MACE-MPA-0 (machine-learned potential) predicts that trigonal Sr₂LaFe₂RuO₉ (#164) has a V/N of 12.5 Å^3/atom.
r²SCAN+rVV10 gives palmierite-type Ba3Nb2O8 (R-3m) (-3% biaxial strain in the (10-10) plane, other dimensions held) a calculated smallest direct gap of 5.461 eV.
r2SCAN meta-GGA predicts that orthorhombic RbO₂Cl (#63) (-1% isotropic strain within the (001) plane) has a lowest zone-centre optic mode frequency (negative when imaginary) of 26.95 cm⁻¹, a mean high-frequency relative permittivity of 2.477 and a mean long-wavelength refractive index of 1.574.
optB88-vdW gives trigonal YMn₂O₆ (#162) a near-Fermi-level density of states (DOS, window half-width ≈ 0.2 eV) of 0.556 states/eV per atom, a spin polarization around the Fermi energy of 100 % and a highest spin magnetic moment among all atomic sites of 2.382 μ_B.
rMS-RPBEl predicts that Sc3As2Bi (P-3m1) has a near-Fermi-level density of states (DOS, window half-width ≈ 0.2 eV) of 0.291 states/eV per atom.
GGA-PBEsol predicts that orthorhombic AgCu₅ (#47) has a V/N of 12.3 Å^3/atom.
PET-OMat-S (machine-learned potential) gives orthorhombic Ti₃MoRu₂ (#65) a V/N of 15.0 Å^3/atom.
MS-B86bl gives orthorhombic ditungsten nitride (#59) a V/N of 12.1 Å^3/atom.
DFT-LDA gives Ti2PdNi3Al2 (P-4m2) (+4.5% shear strain between [001] and [100]) a near-Fermi-level density of states (DOS, window half-width ≈ 0.2 eV) of 0.783 states/eV per atom.
LAK predicts that V3Al (P4/mmm) (-2.4% biaxial strain in the (100) plane, other dimensions held) has a calculated bandgap of 0.00 eV. Experimentally, unstrained V3Al (A15, Pm-3n) has a band gap of 0 eV (a metal, no gap).
PET-OMat-S (machine-learned potential) predicts that Cu2CdSiS2Te2 (C2) (+1% uniaxial strain along [001]) has a V/N of 23.8 Å^3/atom.
HSE06 hybrid DFT predicts that orthorhombic Ag₂AsS₃ (#44) (-3% isotropic strain within the (100) plane) (remark: doubtful: it relaxed to a cell whose proportions differ from the given one's by over 8%) has a near-Fermi-level density of states (DOS, window half-width ≈ 0.2 eV) of 0.100 states/eV per atom, an elastic strain energy of 11.21 meV/atom and an average in-plane stress (tensile positive) of -2.612 GPa.
HSE06 hybrid DFT gives tetragonal Ru₂AgGa₄ (#139) a formation enthalpy of -0.22 eV atom⁻¹.
r2SCAN meta-GGA predicts that rhombohedral PtSe (#160) (+3% (0001) biaxial strain, out-of-plane dimension fixed) has a lowest zone-centre optic mode frequency (negative when imaginary) of 68.80 cm⁻¹.
SevenNet-l3i5 (machine-learned potential) gives L12 CrNi₃ (#221) (uniaxially strained by +1% along [001]) an elastic strain energy of 0.530 meV/atom and a σ_uniaxial (tensile > 0) of 1.543 GPa.
GGA-PBEsol predicts that monoclinic Si₂SeS₂ (#9) has a formation enthalpy of -0.30 eV atom⁻¹.
r²SCAN+D3(BJ) gives trigonal In₄Sb₂S₃ (#164) a near-Fermi-level density of states (DOS, window half-width ≈ 0.2 eV) of 0.333 states/eV per atom.
PBEsol+SOC predicts that hexagonal NaIrTe₂ (#194) (+1.5% (0001) biaxial strain, out-of-plane dimension fixed) has a calculated smallest direct gap of 0.375 eV.
r2SCAN meta-GGA predicts that tetragonal Ni₄AuSn₃ (#123) has a calculated bandgap of 0.00 eV.
SCAN gives YAuC2 (Amm2) (remark: doubtful: it includes the strain energy of another functional's geometry) a formation enthalpy of 0.13 eV atom⁻¹.
MACE-MPA-0 (machine-learned potential) gives hexagonal YIr₂Al₃ (#191) a lowest zone-centre optic mode frequency (negative when imaginary) of 76.78 cm⁻¹.
r2SCAN meta-GGA gives trigonal TiRuCN (#164) a near-Fermi-level density of states (DOS, window half-width ≈ 0.2 eV) of 0.628 states/eV per atom.
PET-OMat-S (machine-learned potential) predicts that tetragonal CaGa₃Al₄ (#123) has a V/N of 20.2 Å^3/atom.
r2SCAN meta-GGA predicts that MgMoN2 (P63/mmc) has a mass density of 6.382 g/cm^3, a ⟨dNN⟩ of 2.126 Å, an a of 2.909 Å, a c-axis lattice parameter of 10.53 Å and a mean distance between the magnesium site and the 6 closest atoms of 2.150 Å. In the lab, it shows a = 2.911, c = 10.55 Å (powder XRD).
vdW-DF2 predicts that orthorhombic W₄C₃ (#65) (remark: doubtful: it includes the strain energy of another functional's geometry) has a formation enthalpy of 0.15 eV atom⁻¹.
HSE06 hybrid DFT predicts that CuAlTe2 (I-42d) (-3% biaxial strain in the (100) plane) has a calculated bandgap of 2.17 eV. In experiments on unstrained CuAlTe2 (chalcopyrite, I-42d), the band gap is 2.06 eV (300 K).
HSE06 hybrid DFT gives Zr3Sc3Ru2Pd4 (I4/mmm) (+1.6% biaxial strain in the (110) plane, other dimensions held) a calculated bandgap of 0.00 eV.
optB88-vdW predicts that zinc-blende boron phosphide (uniaxially strained by -2.4% along [001]) has an elastic strain energy of 6.699 meV/atom and a σ_uniaxial (tensile > 0) of -7.341 GPa.
GGA-PBEsol gives hexagonal NbRuSi (#187) (+3% (10-10) biaxial strain, out-of-plane dimension fixed) a near-Fermi-level density of states (DOS, window half-width ≈ 0.2 eV) of 0.567 states/eV per atom, an average vF of 4.993 10⁵ m/s, an elastic strain energy of 39.81 meV/atom and an average in-plane stress (tensile positive) of 13.55 GPa.
HSE06 hybrid DFT gives Cu3Sc3SiSe8 (P-4) (-1.2% biaxial strain in the (001) plane) a calculated bandgap of 2.29 eV.
PBEsol+U gives monoclinic Zn₃SbI₃ (#6) a calculated smallest direct gap of 1.030 eV.
HSE06 hybrid DFT predicts that Ba2RuInO6 (Fm-3m) (+0.5% biaxial strain in the (111) plane) (remark: not the ground state) has a lowest zone-centre optic mode frequency (negative when imaginary) of 66.11 cm⁻¹.